formula & space group & case & functional & remark & work function φ [eV] & expt. \\
\hline
Al$_{2}$Ag$_{3}$Au$_{8}$ & #65 & (010)-oriented surface, film 14.9 angstroms in thickness & HSE12 & doubtful & 4.28 & - \\
Sn$_{2}$Mg$_{2}$Ca$_{2}$Ba & #166 & (10$\bar{1}$1)-oriented surface, film 8.7 angstroms in thickness & mBEEF & - & 3.26 & - \\
Pd$_{7}$V$_{5}$ & #12 & (110)-oriented surface, film 10.3 angstroms in thickness & r²SCAN & - & 4.62 & - \\
SrCaPtAu & - & (110) film, about 8 Å thick & HSE06 & - & 2.75 & - \\
Pt$_{8}$Co & #139 & (110)-oriented surface, film 11.7 angstroms in thickness & HSE06 & doubtful & 5.53 & - \\
low-temperature triclinic iridium ditelluride & - & (100)-oriented surface, film 9.1 angstroms in thickness & r²SCAN & - & 4.95 & IrTe2 (P-3m1): work function = 5.3 eV (single crystal, (001) face, 298 K, photoemission secondary-electron edge) \\
indium(I) selenide & #63 & (001)-oriented surface, film 15.0 angstroms in thickness & HSE06 & - & 4.14 & - \\
Sn$_{4}$AuCo & - & slab model of the (10$\bar{1}$0) surface, ~8 Å thick ({211} of the parent cubic lattice), outermost Sn replaced by Bi & HSE06 & doubtful: a label or description may not fit the structure that was computed & 4.31 & - \\